Simulation summary

| compound | symmetry | system | theory | theoretical electronic band gap [eV] | measured |
|---|---|---|---|---|---|
| CaZnAs | C2/m | - | HISS | 0.98 | - |
| rhombohedral Ga$_{2}$Al$_{5}$Sb$_{7}$ | R3m | (0001) in-plane biaxial strain of -1% | r²SCAN | 1.05 | - |
| rhombohedral PbHfS$_{3}$ | R-3 | - | HSE12 | 2.05 | - |
| ScPd2Al3 | P6/mmm | - | HSE | 0.00 | - |
| orthorhombic CBr$_{4}$ | Cmc2$_{1}$ | - | PBE0 | 5.16 | - |
| trigonal TiPtS$_{2}$Se$_{2}$ | P-3m1 | (11-20) in-plane biaxial strain of -2.25% | B3LYP | 0.48 | - |
| W4C3 | R-3m | - | OFR2 | 0.00 | - |
| monoclinic CoAsO$_{4}$ | C2/m | - | mBEEF | 2.21 | - |
| rhombohedral K$_{2}$ScTlBr$_{6}$ | R3 | at the lattice parameters of K$_{2}$ScTlCl$_{6}$ | BLYP | 2.84 | - |
| Zn2PN3 | Cmc21 | +2.4% uniaxial strain along [100] | HSE | 4.10 | unstrained Zn2PN3 (Cmc21): band gap 3.7 eV (powder, diffuse reflectance) |
| monoclinic C$_{5}$OsSe$_{5}$ | C2/c | at the lattice parameters of C$_{5}$FeSe$_{5}$ | SCAN+rVV10 | 1.18 | - |
| Pt7Ni | Fm-3m | - | HSE | 0.00 | - |
| Sb6TeSe3 | Pm | - | SOGGA | 0.00 | - |
| triclinic C$_{23}$H$_{11}$F$_{5}$O$_{2}$S$_{2}$ | P-1 | pressure: 0.5 GPa | LDA | 1.55 | - |
| orthorhombic CaN$_{6}$ | Fddd | (100) in-plane biaxial strain of -2.4% | r²SCAN | 3.75 | - |
| hexagonal NbTe$_{2}$ | P-6m2 | uniaxial [1-100] strain of -3% | rev-vdW-DF2 | 0.00 | unstrained NbTe2 (C2/m): band gap 0 eV (a metal, no gap) |
| trigonal Ta$_{2}$W$_{7}$ | P-3m1 | at the lattice parameters of V$_{2}$W$_{7}$ | GGA-PBEsol | 0.00 | - |
| rhombohedral Pd$_{3}$AgCu$_{2}$Au$_{2}$ | R3m | - | WC | 0.00 | - |
| Li2HPSe4 | P1 | - | HSE | 2.77 | - |
| monoclinic In$_{3}$Ga$_{3}$Se$_{4}$Te$_{2}$ | Cm | - | HSE06+D3(BJ) | 1.20 | - |
| monoclinic C$_{2}$As$_{2}$F$_{12}$N$_{2}$Te$_{4}$ | P2$_{1}$/c | pressure: 3 GPa | HISS | 2.04 | - |
| cubic BaCuZn$_{3}$ | Pm-3m | - | rev-vdW-DF2 | 0.00 | - |
| tetragonal Pd$_{4}$Si | P4/nmm | - | GAM | 0.00 | - |
| Ag3Rh3Ni6Al4 | Cm | - | HSE | 0.00 | - |